formula	symmetry	system	observed	method	remark	result
monoclinic Cd2LuSbO6	C2/m, No. 12	at the lattice parameters of Ca2LuSbO6	-	GGA-PBEsol	doubtful	hole mass (harmonic mean over directions) 2.055 m_e
C6H8O4	P1	+2.4% biaxial strain in the (010) plane	-	vdW-DF-cx	-	theoretical smallest direct gap 3.408 eV
orthorhombic Ag2FeSnS4	Fmm2, No. 42	biaxially strained by -2% in the (001) plane	-	HSEsol	-	largest spin moment on one atom 3.401 μB
trigonal ordered Hg0.375Mg0.625S0.875Se0.125	P3m1, No. 156	-	-	r²SCAN	-	volume 24.3 Å³/atom
rhombohedral ZrSi6CGe6	R3m, No. 160	-	-	GGA-PBEsol	-	volume 20.0 Å³/atom
CuCoS2	P63/mmc	-	-	B3PW91	-	theoretical smallest direct gap 2.438 eV
orthorhombic Fe5Ni7	Cmmm, No. 65	-	-	GGA-PBEsol	-	magnetic moment 1.40 μB/atom
LaY3Co2In2	Cm	-	-	WC	-	density of states within about 0.2 eV of the Fermi level 0.738 states/eV per atom
tetragonal NaMnAsO4	I-4, No. 82	-	NaMnAsO4 (Pnma): volume 12.76 Å³/atom (diffraction)	HSE	-	volume 16.0 Å³/atom
hexagonal Zr4NiGaN2	P-6m2, No. 187	-	-	PBEsol+DMFT	-	largest lasting moment of a d shell in the paramagnet 0.067 μB; largest instantaneous moment of a d shell 1.031 μB; mass enhancement of the quasiparticles 1.049
InB6N4As3	Imm2	-2.4% biaxial strain in the (010) plane	-	GGA-PBEsol	-	theoretical band gap 0.00 eV
monoclinic PbAs	C2/m, No. 12	ε_[001] = -4.5%, uniaxial	-	HSE	-	density of states within about 0.4 eV of the Fermi level 0.124 states/eV per atom
orthorhombic MgCu2SiSe4	Pmn2_1, No. 31	ε_[010] = -1%, uniaxial	unstrained MgCu2SiSe4 (Pmn21): volume 21.98 Å³/atom (293 K, diffraction)	HSE	-	volume 22.2 Å³/atom
trigonal AuCu2InSn4	P-3m1, No. 164	-	-	MACE-MPA-0 (machine-learned potential)	-	elastic constant C44 20.11 GPa; Poisson's ratio (Hill average) 0.375; longitudinal speed of sound in a polycrystal 3.061 km/s; transverse speed of sound in a polycrystal 1.369 km/s; elastic Debye temperature 161.8 K
rhombohedral WRu2Co	R-3m, No. 166	at the lattice parameters of WMo2Co	-	r²SCAN	-	mean distance to the nearest neighbour 2.721 Å; mean distance from the Ru site to its 12 nearest neighbours 2.766 Å
tetragonal CrNi6Sb	P4/mmm, No. 123	ε_[110] = +0.8%, uniaxial	-	r²SCAN	-	density of states within about 0.2 eV of the Fermi level 0.923 states/eV per atom; spin polarisation near the Fermi level 36.09 %; largest spin moment on one atom 2.610 μB
rhombohedral ordered Y2AuIn0.5Ga0.5	R-3m, No. 166	-	-	PET-OMat-S (machine-learned potential)	without LO-TO splitting	highest zone-center phonon 156 cm-1
tetragonal AlGeTaO6	P4_2nm, No. 102	ε_[001] = +1%, uniaxial	-	BEEF-vdW	-	electron effective mass 0.75 m_e
TaV2Ti2Si10	I4/mmm	-	-	MACE-MPA-0 (machine-learned potential)	-	elastic constant C44 130.3 GPa; Poisson's ratio (Hill average) 0.279
A15 V3Pd	Pm-3n, No. 223	ε_[111] = +1%, uniaxial	-	MEAM (force field)	-	energy relative to the unstrained cell 0.775 meV/atom; uniaxial stress, positive in tension 1.740 GPa
Ti5Al2C3	R-3m	+1% biaxial strain in the (11-20) plane	-	SevenNet-l3i5 (machine-learned potential)	-	energy relative to the unstrained cell 2.398 meV/atom; mean in-plane stress, positive in tension 2.859 GPa
tetragonal AuAg4	I4/mmm, No. 139	-	-	vdW-DF-C09	doubtful: it includes the strain energy of another functional's geometry	formation energy -0.02 eV/atom
rhombohedral MgCd6S7	R3m, No. 160	-	-	PET-OMAD-S (machine-learned potential)	-	volume 24.4 Å³/atom
cubic TaCo2	Fd-3m, No. 227	biaxially strained by +0.75% in the (001) plane	-	r²SCAN	-	theoretical band gap 0.00 eV